Simulation summary

At the r2SCAN level, GdAgCuI5 (P21) shows a maximum on-site magnetic moment of 7.00 μB, a magnetization of 0.28 T and a ferromagnetic stabilization energy relative to the lowest competing magnetic order of 0.0 meV per magnetic atom.
According to PBE, MnF2 (Fm-3m) has a density of 4.32 g/cm3, a decomposition energy ΔE<sub>d</sub> (compound minus competing phases) of 70 meV/atom and a crystal binding energy relative to isolated atoms of 4.34 eV atom⁻¹. Experimentally, MnF2 (P42/mnm) has a cohesive energy of 4.44 eV per atom (heats of formation). Experimentally, MnF2 (tetragonal, P42/mnm) has a density of 3980 kg/m³ (298 K).
According to HSEsol, LuHSe (P63/mmc) has a magnetic moment per atom of 0.00 Bohr magnetons per atom.
According to r2SCAN+rVV10, Sr<sub>2</sub>Mg(BO<sub>3</sub>)<sub>2</sub> (C2/m) has a density of 4.29 g/cm3, a decomposition energy ΔE<sub>d</sub> (compound minus competing phases) of -35 meV/atom and a crystal binding energy relative to isolated atoms of 6.33 eV atom⁻¹.
According to PBE, stannite Cu<sub>2</sub>CdGeS<sub>4</sub> has a formation enthalpy of -0.42 eV atom⁻¹.
At the r2SCANh level, Li3ZnAlS4 (P21) shows a computed band gap of 4.87 eV.
According to r2SCAN, UNpMnB<sub>6</sub> (uranium neptunium manganese boride) (Pbam) has a density of 10.56 g/cm3, a decomposition energy ΔE<sub>d</sub> (compound minus competing phases) of 43 meV/atom, a crystal binding energy relative to isolated atoms of 6.12 eV atom⁻¹ and a DOS at the Fermi level of 0.40 per eV per atom.
At the r2SCAN level, U<sub>3</sub>ZrP<sub>2</sub>N<sub>4</sub> (P-3m1) shows a V/N of 16.1 A^3/atom.
According to HSE06, Na2ZnSiS4 (I-4) has a magnetic moment per atom of 0.00 Bohr magnetons per atom.
According to r2SCAN+U, La<sub>2</sub>MnGeO<sub>6</sub> (Pn-3) has a maximum on-site magnetic moment of 4.14 μB, a magnetization of 0.00 T and a ferromagnetic stabilization energy relative to the lowest competing magnetic order of -16 meV per magnetic atom.
According to r2SCAN, NiZnGe (nickel zinc germanide) (I4/mmm) has a V/N of 14.7 A^3/atom.
According to HSE06, BaMgTe<sub>2</sub> (barium magnesium telluride) (I4/mcm) has a computed minimum direct band gap of 1.97 eV.
According to r2SCAN+U, NiAuF<sub>4</sub> (nickel gold fluoride) (P2/m) has a V/N of 13.3 A^3/atom.
At the HSEsol level, CsTlTiO<sub>3</sub> (cesium thallium titanium oxide) (Cmcm) shows a computed minimum direct band gap of 4.34 eV and a decomposition energy ΔE<sub>d</sub> (compound minus competing phases) of -2 meV/atom.
According to r2SCAN+U, FeF<sub>3</sub> (iron fluoride) (P6<sub>3</sub>22) has a maximum on-site magnetic moment of 4.09 μB, a magnetization of 0.00 T and a ferromagnetic stabilization energy relative to the lowest competing magnetic order of -119 meV per magnetic atom. Experiment gives FeF3 (R-3c) a saturation magnetisation of 0.004 T (300 K). Experiment gives FeF3 (pyrochlore, Fd-3m) an ordered moment of 3.32 μB (for Fe, neutron diffraction).
According to HSE06, PtTiF<sub>6</sub> (platinum titanium fluoride) (R-3) has a computed minimum direct band gap of 3.38 eV.
According to r2SCAN+rVV10, CaY<sub>2</sub>ThTe<sub>6</sub> (calcium yttrium thorium telluride) (P2<sub>1</sub>/m) has a V/N of 36.0 A^3/atom.
According to r2SCAN+rVV10, LiCuNb<sub>2</sub>Se<sub>4</sub> (lithium copper niobium selenide) (Pnnm) has a magnetic moment per atom of 0.00 Bohr magnetons per atom.
At the PBE level, cubic perovskite RbCaF<sub>3</sub> shows a K<sub>0</sub> of 47 GPa. Measurements on it find a bulk modulus of 50.33 GPa (perovskite, 298 K, adiabatic, ultrasonic pulse).
At the HSE06 level, CaBe2As2 (P-3m1) shows a computed minimum direct band gap of 2.10 eV.
At the r2SCAN level, the (110) surface of VW<sub>3</sub> intermetallic (Fm-3m) shows an electron work function of 4.80 eV.
According to r2SCAN, CoBC4N4 (C2/c) (remark: without LO-TO splitting) has a highest optical phonon frequency at Γ of 2259 1/cm.
At the r2SCAN level, NaTl-type NaIn shows a V/N of 24.5 A^3/atom. When it is measured, the volume is 24.63 Å³/atom (diffraction).
According to r2SCAN, α-BeH<sub>2</sub> has a V/N of 7.8 A^3/atom. Measurements on BeH2 (Ibam) find a volume of 8.09 Å³/atom (diffraction).